Formula; Symmetry; System; Method; Remark; Result; experimental value
monoclinic Cu2GeS3; No. 9; -; r2SCAN+D3; -; "longitudinal acoustic velocity (vL) 5.46 km s⁻¹; transverse sound velocity 2.86 km s⁻¹; Debye temperature θD 360 K"; longitudinal speed of sound 5.66 km/s (298 K, ultrasonic), Debye temperature 254 K (300 K)
sinoite (Si2ON2); -; -; MS2; -; "elastic constant C33 333 GPa; elastic constant C44 142 GPa; elastic constant C66 78.1 GPa"; -
HoNiSb; F-43m; -; r2SCAN0; 4f levels left out; theoretical direct gap Eg^dir 2.20 eV; -
helvite (Be3Mn4Si3O12S); -; -; HSEsol; -; lattice constant a 8.221 Å; a = 8.291 Å (helvite)
cubic Cu3N; -; -; AM05; -; average volume per atom 13 A^3/atom; volume 13.87 Å³/atom (diffraction)
Mg10Si3O14(OH)4; No. 34; -; vdW-DF2; -; "elastic constant C33 256 GPa; elastic constant C44 77.7 GPa; elastic constant C66 76.2 GPa"; -
AlV4S8; No. 216; -; r²SCAN; -; lattice constant a 9.701 Å; a = 9.688 Å (single crystal, single-crystal X-ray diffraction)
LuPd3; Pm-3m; -; MS2; -; average volume per atom 16 A^3/atom; volume 16.43 Å³/atom (diffraction)
MAX-phase V2GeC; -; -; SCAN; -; B0 202 GPa; bulk modulus 165 GPa (MAX phase)
AsI3; No. 148; -; GGA-PBEsol; it relaxed far from the starting structure; average volume per atom 36 A^3/atom; volume 40.19 Å³/atom (diffraction)
H-form P4O10; -; -; revPBE+D3; -; E_form -1.8 eV atom⁻¹; formation enthalpy -2984 kJ/mol, or -2.2091 eV/atom (hexagonal, single crystal, 298.15 K, relative to white phosphorus)
Cu3CdTi4O12; No. 204; -; revPBE+D3; in its own antiferromagnetic order; magnetization M 0.0 μ_B/atom; -
B2 ScCu; No. 221; -; HSEsol; -; E_form -0.3 eV atom⁻¹; -
ε-TeI4; -; -; B3LYP; it relaxed far from the starting structure; theoretical bandgap energy 3.4 eV; -
BiMnO3; C2/c; -; SCAN; -; average volume per atom 12 A^3/atom; -
L12 LuPt3; No. 221; -; vdW-DF3-opt2; -; average volume per atom 17 A^3/atom; volume 16.33 Å³/atom (diffraction)
A15 Cr3Si; -; -; vdW-DF3-opt2; -; magnetization M 0.0 μ_B/atom; -
cubic RbBH4; No. 216; -; revTPSS; -; theoretical bandgap energy 6.7 eV; -
RbTiO(AsO4); Pna21; -; PBE+D3; -; E_form -2.2 eV atom⁻¹; -
AlN; No. 216; -; SCAN; -; lattice constant a 4.361 Å; a = 4.373 Å (zincblende)
alpha′-Ga2S3; No. 9; -; r2SCAN+rVV10; -; "lattice constant a 11.124 Å; b 6.401 Å; lattice parameter c 7.024 Å; β 121.02 degrees"; a = 11.121, b = 6.409, c = 7.012 Å (powder, synchrotron X-ray diffraction, on the paper's own axes)
VMoO5; No. 85; -; PBE+U; -; average volume per atom 15 A^3/atom; volume 13.30 Å³/atom (diffraction)
skutterudite CoAs3; No. 204; structure from r2SCAN relaxation; HSE; -; theoretical bandgap energy 0.6 eV; band gap 0.18 eV (polycrystal, approximate, thermal activation, hot-pressed, Hall coefficient vs temperature)
KCu4AsS4; P21; on the r2SCAN structure; an optimally tuned hybrid with spin-orbit coupling; -; theoretical bandgap energy 2.5 eV; -
β-GeS2; P21/c; -; LDA; -; E_form -0.3 eV atom⁻¹; formation enthalpy -125 kJ/mol (at 298 K, by fluorine bomb calorimetry)
zircon-type LuVO4; -; -; SCAN; -; E_form -3.3 eV atom⁻¹; -
monoclinic GaTe; C2/m; -; vdW-DF3-opt2; -; average volume per atom 30 A^3/atom; volume 29.94 Å³/atom (diffraction)
Nb5Si3; No. 140; -; HSE; -; average volume per atom 16 A^3/atom; volume 15.91 Å³/atom (diffraction)
Heusler Co2TiAl; -; -; MS2; -; average volume per atom 12 A^3/atom; -
hexagonal La2O3; P-3m1; -; vdW-DF2; -; theoretical bandgap energy 3.8 eV; band gap 5.4 eV (single crystal, optical absorption edge)
Ag2MoO4; Fd-3m; -; MS2; -; lattice constant a 9.285 Å; a = 9.28 Å (H1_1 (spinel type), diffraction)
Mg2Pb; Fm-3m; -; RPBE; -; B0 32 GPa; bulk modulus 38.6 GPa (Voigt average from measured stiffnesses)